First-principles data

Crystal  Symmetry  experiment  Theory  Result
scheelite-type europium(II) tungstate  -  -  r²SCAN0  formation energy -2.80 eV per atom
orthorhombic NbCsB2O6  Pmn2_1, No. 31  -  DFT-r2SCAN  cohesive energy 6.34 eV per atom
cubic NiSc  Pm-3m, No. 221  volume = 15.94 Å³/atom (diffraction)  DFT-r2SCAN  volume 15.6 Å³ per atom
monoclinic LaSbS2Br2  P2_1/c, No. 14  volume = 28.48 Å³/atom (diffraction)  HSEsol  volume 27.9 Å³ per atom
Sr(N3)2  Fddd  -  B3LYP  volume 15.7 Å³ per atom
sigma-phase AlTa2  -  -  DFT-r2SCAN  cohesive energy 6.80 eV per atom
palmierite-type barium orthovanadate  -  -  r²SCANh  highest phonon at Γ with LO-TO splitting 953 cm⁻¹
orthorhombic lithium perchlorate (LiClO4)  Pnma, No. 62  volume = 11.91 Å³/atom (173 K, diffraction)  BLYP  volume 13.2 Å³ per atom
inverse spinel NFO  Imma, No. 74  -  DFT-PBE  volume 10.3 Å³ per atom
alpha-alane (AlH3)  -  AlH3 (Pnnm): volume = 9.52 Å³/atom (293 K, diffraction)  r²SCAN+D4  volume 8.2 Å³ per atom
NaFeO2  Pna21  a = 5.672, b = 7.136, c = 5.377 Å (diffraction, on the paper's own axes)  DFT-PBE  lattice constant a 5.728 Å; lattice constant b 7.074 Å; lattice constant c 5.458 Å
NiAs-type PtSn  P63/mmc  volume = 19.81 Å³/atom (diffraction)  PET-MAD (a learned potential that was trained on r²SCAN), at its own relaxed structure and not DFT's  volume 20.3 Å³ per atom
orthorhombic In2La2BaSe7  Pbam, No. 55  -  vdW-DF-cx  volume 26.9 Å³ per atom
monoclinic lanthanum vanadate (LaVO4)  P2_1/c, No. 14  -  r²SCAN, harmonic  highest phonon at Γ with LO-TO splitting 943 cm⁻¹
Sr-åkermanite (strontium magnesium disilicate)  -  volume = 13.81 Å³/atom (293 K, diffraction)  B3LYP  volume 14.2 Å³ per atom
cubic TiCo2Si  Fm-3m, No. 225  saturation moment per atom = 0.49 μB (L2_1 Heusler, 5 K, SQUID magnetometry)  r²SCAN0  net magnetic moment 0.50 μB per atom